We ran HSE06@PBE on willemite-II silicon nitride (+1.5% axial strain along [111] at fixed cross-section) and found that its computed minimum direct energy gap is 5.607 eV. Experimentally, unstrained Si3N4 (Fd-3m) has a band gap of 5.05 eV. When KLaTi2O6 (Amm2) is calculated with PBE (remark: without LO-TO splitting), the maximum zone-center phonon frequency (no LO-TO splitting) is 710 cm⁻¹.